Formula; Symmetry; Method; Remark; Result; experiment
VPbAsO₆; P312; HSE; -; mean atomic volume 13 A^3/atom; -
SnGePb; P3m1; PET-OMat-S (machine-learned potential); -; "C44 12.04 GPa; Poisson's ratio (Hill) 0.359; polycrystalline longitudinal elastic wave velocity v_l 2.727 km s⁻¹; transverse acoustic velocity v_T in polycrystalline form 1.279 km s⁻¹; Debye temperature Θ_D from the average sound velocity 131.8 K"; -
Ag₂AuNi; R3m; AM05; doubtful: it includes the strain energy of another functional's geometry; ΔH_f 0.2 eV atom⁻¹; -
MgBaGe; P4/nmm; AM05; -; electronic DOS in a window of about ±0.2 eV centered on the Fermi energy 0.110 states/eV per atom; -
ZnCd₂Se₃; Imm2; GGA-PBEsol; -; mean atomic volume 26 A^3/atom; -
Zn₂GeSiAs₄; I4̄; GGA-PBEsol; -; ΔH_f -0.2 eV atom⁻¹; -
ZrS3; P21/m; vdW-DF3-opt1; -; mean atomic volume 20 A^3/atom; -
wurtzite-stannite Cu₂MgSiSe₄; -; HSE; -; calculated band gap 2.1 eV; -
SnAg₂SeTe₂; Cmc2₁; r²SCAN; -; "lattice constant a 13.54 angstrom; unit-cell parameter b 7.692 angstrom; lattice parameter c 7.286 angstrom; ρ 5.850 g/cm^3; mean nearest-neighbor separation 2.686 angstrom"; -
HfAg₂BaSe₂S₂; C2; AM05; -; calculated band gap 1.0 eV; -
In₂SbP; P4̄m2; LDA; -; bulk modulus 56 GPa; -
Sr₂OI₂; Ibam; r²SCAN; -; "lattice constant a 7.549 angstrom; unit-cell parameter b 13.09 angstrom; lattice parameter c 6.510 angstrom; ρ 4.595 g/cm^3; mean nearest-neighbor separation 2.793 angstrom; shortest bond length from O to its first coordination sphere 2.379 angstrom"; a = 7.452, b = 12.983, c = 6.492 Å (re-indexing of a published X-ray powder pattern, on the paper's own axes)